cubic Ca$_{2}$FeH$_{6}$ [Fm$\bar{3}$m] | PBE | ΔH$_{f}$ -0.5 eV per atom
cubic LiZnN [F$\bar{4}$3m] | MACE-MPA-0 (machine-learned potential) (remark: without LO-TO splitting) | ω$_{max}$(Γ) 473 cm⁻¹
trigonal ordered In$_{0.5}$Al$_{0.5}$Sb [P3m1] | PBE | frequency of the lowest Γ-point optical mode (negative values denote imaginary frequencies) 38.07 cm⁻¹
hexagonal NbW$_{3}$S$_{8}$ [P$\bar{6}$m2], +1.2% biaxial strain in the (0001) plane | PBE+D3(BJ) | mean atomic volume 18 Å³/atom
monoclinic YAs$_{3}$O$_{8}$ [Cm] | MACE-MPA-0 (machine-learned potential) | bulk modulus K 71 GPa
Fe [I4/mmm], +2.4% uniaxial strain along [001] | PBE | mean atomic volume 11 Å³/atom [measured: unstrained Fe (Im-3m): volume = 11.70 Å³/atom (8 K, diffraction)]
AlSb, two-dimensional crystal | LDA | EA 4.3 eV
rutile-type ZrO$_{2}$, -2.25% biaxial strain in the (001) plane | PBE | E$_{strain}$ 13.86 meV/atom | half-trace of the in-plane stress tensor (compression negative) -7.744 GPa